Calculated properties

MACE-MPA-0 (machine-learned potential) gives CsNaLiTaS4 [I-4, tetragonal] (P = 4 GPa) a mean atomic volume of 25 Å3/atom.

SevenNet-l3i5 (machine-learned potential) gives BaGeF6 [R-3m] a mean atomic volume of 15 Å3/atom. Experimentally, it has a volume of 13.63 Å³/atom (diffraction).

rev-vdW-DF2 predicts that orthorhombic SiS2 [Ibam, orthorhombic] (-2.25% uniaxial strain parallel to [010]) has a mean atomic volume of 24 Å3/atom. Experiment gives unstrained SiS2 (Ibam) a volume of 24.96 Å³/atom (diffraction).

DFT-PBEsol gives LaSeO [I4/mmm] a mean atomic volume of 22 Å3/atom.

MACE-MPA-0 (machine-learned potential) gives AgCuMgSnTe4 [I-4] (+2% uniaxial strain along [001]) a mean atomic volume of 33 Å3/atom.

DFT (r2SCAN) gives SrMgS2O8 [R-3, rhombohedral] a mean atomic volume of 12 Å3/atom.

DFT-PBEsol gives HfVSi2O7 [C2] a mean atomic volume of 12 Å3/atom.

MS2 gives GaTaO4 [Cmmm, orthorhombic] a mean atomic volume of 11 Å3/atom.

DFT (r2SCAN) gives WNi3 [Pm-3n, cubic] a mean atomic volume of 12 Å3/atom.

PET-OMat-S (machine-learned potential) gives TiWMo2Si8 [Pmmm] a mean atomic volume of 14 Å3/atom.

hybrid DFT (HSE06) gives Sr4Au4Bi3Sb [P-43m, cubic] a mean atomic volume of 30 Å3/atom.

DFT (LDA) gives ZrTiTe4 [P2/m, monoclinic] (-1.2% isotropic strain within the (100) plane) a mean atomic volume of 27 Å3/atom.

DFT-PBEsol predicts that cubic BaF2 [Fm-3m] (-0.8% biaxial strain in the (110) plane) has a mean atomic volume of 19 Å3/atom. In the lab, unstrained BaF2 (Fm-3m) shows a volume of 19.86 Å³/atom (diffraction).

MACE-MPA-0 (machine-learned potential) gives Sc2CdGa [Fm-3m, cubic] a mean atomic volume of 21 Å3/atom.

BEEF-vdW predicts that Ge2N2O [Cmc2_1, orthorhombic] (-2% uniaxial strain parallel to [010]) has a mean atomic volume of 14 Å3/atom. Experimentally, unstrained Ge2N2O (Cmc21) has a volume of 13.68 Å³/atom (diffraction).

r2SCAN+rVV10 gives V2GeSi3 [Amm2, orthorhombic] a mean atomic volume of 13 Å3/atom.